Simulation summary

DFT (PBEsol) predicts that InGaV2O8 [C2/m] has a computed energy band gap of 3.09 eV.

DFT (PBEsol) gives CdGaSbSe [R3m, #160] (remark: doubtful: it relaxed to a cell whose proportions differ from the given one's by over 8%) a mean atomic volume of 28.3 Å³/atom.

hybrid DFT (HSE06) gives CdSiPBi [I2_12_12_1, #24] a computed energy band gap of 0.30 eV.

HSE12s gives KRbI2O6 [Pm] a computed energy band gap of 4.16 eV.

DFT (PBEsol) predicts that ordered GaP0.5Sb0.5 [I-42d, #122] has a ΔE_f of -0.24 eV atom⁻¹.

DFT (LDA) gives InAl2SbAs2 [P3m1, #156] a ΔE_f of -0.25 eV atom⁻¹.

LDA (VWN) gives ScIrCoGa [F-43m, #216] a DOS near E_F (about ±0.2 eV) of 0.296 states/eV per atom and an average band velocity magnitude at E_F of 3.130 10⁵ m/s.

rVV10 predicts that H5NCl2 [Imm2] has a m_e* of 0.45 m₀.

RS-DDH+SOC predicts that ordered Cs0.4Li0.6I [C2/m, #12] has a computed energy band gap of 5.62 eV.

PBE0 gives Ba2HfS4 [I4/mmm] a computed energy band gap of 2.32 eV.

HSE03 gives ScNi4Pb [Cmmm, #65] (using the ScNi4Ga cell parameters) (remark: without LO-TO splitting) an ω_max(Γ) of 425 cm⁻¹.

Measurements on CuMoO4 (P-1) find a = 4.737, b = 4.872, c = 5.864 Å (crystal structure determination, on the paper's own axes). DFT (r2SCAN) predicts that CuMoO4-III [P-1] (-1.5% biaxial strain in the (010) plane) (remark: not the ground state; doubtful: two programs disagree under PBEsol) has a lattice parameter a of 4.675 Å.

Stillinger-Weber (force field) predicts that CdHg3Zn4Se8 [P3m1] has a lowest zone-center optical phonon frequency (negative if imaginary) of 19.40 cm⁻¹.

DFT (r2SCAN) predicts that ordered CdS0.5Se0.5 [I4_1/amd, #141] (biaxially strained by +1.5% in the (001) plane) (remark: without LO-TO splitting) has an ω_max(Γ) of 252 cm⁻¹.

rev-vdW-DF2 gives KAlSe2 [I-42d, #122] a ΔE_f of -1.14 eV atom⁻¹.

DFT (r2SCAN) predicts that D019 Fe3Sn (remark: without LO-TO splitting) has an ω_max(Γ) of 266 cm⁻¹.

DFT (r2SCAN) predicts that Ba3STe2 [I4/mmm, #139] has a mean atomic volume of 40.5 Å³/atom.

DFT (r2SCAN) gives ordered PbS0.8Se0.2 [C2/m, #12] (remark: without LO-TO splitting) an ω_max(Γ) of 217 cm⁻¹.

DFT (LDA) predicts that RbIrS2 [R-3m, #166] has a hole eff. mass (directional harmonic avg.) of 0.807 m₀.

DFT (LDA) gives Mg2PbGeN4 [Pmn2_1, #31] a computed E_g (direct) of 0.754 eV.

DFT (PBEsol) predicts that LuAlCO [P6_3mc, #186] has a hole eff. mass (directional harmonic avg.) of 0.574 m₀, a G_H of 113.1 GPa, a polycrystalline Young's modulus (Hill) of 277.9 GPa, a C11 of 323.1 GPa and a C12 of 77.88 GPa.

r2SCAN+D3(BJ) predicts that In2Al2Te5S [Cm, #8] has a mean atomic volume of 31.5 Å³/atom.

r2SCAN+rVV10 gives Pb2TeI2 [R-3m, #166] a mean atomic volume of 39.1 Å³/atom.

DFT (PBEsol) gives Be2SiGeP3Sb [P1] a computed energy band gap of 0.29 eV.

DFT (PBEsol) predicts that AgAl3Sb2Te2 [P-4m2, #115] (remark: doubtful) has a static ε_r of 12.4.

r2SCAN-L predicts that HgBe3S2Se2 [Cmm2, #35] has a ΔE_f of -0.70 eV atom⁻¹.

PET-OMat-S (machine-learned potential) predicts that CoNi8 [I4/mmm, #139] has a lowest zone-center optical phonon frequency (negative if imaginary) of 178.6 cm⁻¹.

MACE-MPA-0 (machine-learned potential) predicts that V3In [Pm-3n, #223] (remark: doubtful: the cell is unstable against strain in DFT) has a polycrystalline longitudinal elastic wave velocity v_l of 5.143 km/s, a transverse elastic wave velocity in the polycrystal of 2.089 km/s and a Debye temperature Θ_D from the average sound velocity of 283.9 K.

DFT (PBEsol) gives HfS2 [Pbcn] a ΔE_f of -1.50 eV atom⁻¹.

In the lab, WSi2 (hexagonal, P6222) shows a band gap of 0.4 eV (film, resistivity vs temperature). TASK predicts that hexagonal WSi2 [P6_222, #180] (+1% [1-100] uniaxial strain) has a computed energy band gap of 0.18 eV.

r2SCAN+SOC gives TiIr3 [P63/mmc] a DOS near E_F (about ±0.2 eV) of 0.833 states/eV per atom.

rVV10 gives Li2YScI8 [C2/m] a ΔE_f of -1.64 eV atom⁻¹.